Computed values

| formula | symmetry | case | method | remark | result | experimental value |
|---|---|---|---|---|---|---|
| LuMg3 | R-3m, rhombohedral | - | DFT (r2SCAN) | - | theoretical density 4.26 g cm⁻³; decomposition energy ΔEd (compound minus competing phases) 19 meV per atom; cohesive energy (E_coh) 2.39 eV per atom; DOS(EF) 0.77 per eV per atom | - |
| Hf3N3SeCl | R-3m, rhombohedral | - | r²SCAN+rVV10 | - | theoretical density 9.20 g cm⁻³; decomposition energy ΔEd (compound minus competing phases) 1 meV per atom; cohesive energy (E_coh) 6.85 eV per atom | - |
| Li3AuO | Pm-3m, cubic | - | r²SCANh | - | calculated lowest direct bandgap 1.57 eV; calculated E_gap with SO coupling 0.97 eV; theoretical density 6.44 g cm⁻³; decomposition energy ΔEd (compound minus competing phases) 147 meV per atom | - |
| CaCu4P2 | R-3m | - | HSEsol | - | calculated band gap Eg 0.00 eV | - |
| MnBr2 | Pbcn, orthorhombic | - | r²SCAN+U+rVV10 | - | ΔHf -1.22 eV per atom | MnBr2 (C6, P-3m1): formation enthalpy = -385.8 kJ/mol, or -1.333 eV/atom (298.15 K) |
| K4Ca2As2Te | I4/mmm | start: HSE06 | GW (G0W0 from HSE06) | - | calculated band gap Eg 2.75 eV | - |
| CaMgSiH | Pnma, orthorhombic | - | DFT (r2SCAN) | - | magnetic moment per atom 0.00 Bohr magnetons per atom | - |
| Li2MgSnSe4 | Pc | - | mBJ | - | calculated difference between the lowest direct gap and the fundamental band gap in mBJ 0.00 eV | - |
| OsO2 | Pmn21, orthorhombic | - | DFT (r2SCAN) | - | decomposition energy ΔEd (compound minus competing phases) 91 meV per atom; DOS(EF) 0.25 per eV per atom | - |
| SrCaF4 | I41/amd, tetragonal | - | DFT-PBE | - | calculated band gap Eg 6.91 eV | - |
| Cs2LiVF6 | P-3m1, trigonal | - | r²SCAN+U | - | calculated lowest direct bandgap 1.81 eV | - |
| BeGeN2 | Pna21, orthorhombic | - | DD-r²SCANH with spin-orbit coupling | - | DD-r2SCANH minimum direct gap minus fundamental gap 0.00 eV | - |
| Rb2TlInS4 | C222, orthorhombic | - | r²SCAN+rVV10 | - | ΔHf -0.96 eV per atom | - |
| KNdRu4P4 | P4/mmm, tetragonal | - | DFT (r2SCAN) | 4f moments left out | magnetic moment per atom 0.00 Bohr magnetons per atom | - |
| VN4Br2 | I4/mmm, tetragonal | - | r²SCAN+rVV10 | - | theoretical density 3.45 g cm⁻³; decomposition energy ΔEd (compound minus competing phases) 98 meV per atom; cohesive energy (E_coh) 4.38 eV per atom | - |
| BaCu6P2 | P4/mmm, tetragonal | - | r²SCAN+rVV10 | - | theoretical density 6.80 g cm⁻³; decomposition energy ΔEd (compound minus competing phases) 3 meV per atom; cohesive energy (E_coh) 4.17 eV per atom; DOS(EF) 0.30 per eV per atom | - |
| Cu3ScS3 | R-3 | - | DFT (r2SCAN) | - | theoretical density 4.85 g cm⁻³; decomposition energy ΔEd (compound minus competing phases) 9 meV per atom; cohesive energy (E_coh) 4.44 eV per atom | - |
| K2ZnGe3 | P6/mmm, hexagonal | - | DFT (r2SCAN) | - | atomic volume 27.5 Å^3/atom | - |
| GdBi2O4Cl | P4/mmm, tetragonal | - | DFT (r2SCAN) | - | atomic volume 17.0 Å^3/atom | volume = 16.75 Å³/atom (diffraction) |
| ReOsIr2 | Cmcm, orthorhombic | without spin polarization | DFT-PBE | - | theoretical density 21.85 g cm⁻³; cohesive energy (E_coh) 7.89 eV per atom; DOS(EF) 0.64 per eV per atom | - |
| Cs2BiInI6 | C2/m, monoclinic | - | DFT (r2SCAN) | - | ΔHf -1.06 eV per atom | - |
| Mn3Bi2 | Ibam, orthorhombic | - | DFT-PBE | - | self-consistent PBE anisotropy field 16.3 T; κ (magnetic hardness, SCF, GGA-PBE) 4.05; energy-product limit (SCF, GGA-PBE) 49 kJ/m³; magnetization μ_0M (PBE) 0.50 T | - |
| Cs2NaBi | Cmcm, orthorhombic | - | DFT-PBE | - | atomic volume 52.0 Å^3/atom | - |
| LiAgS | Fddd, orthorhombic | - | r²SCAN+rVV10 | - | ΔHf -0.78 eV per atom | - |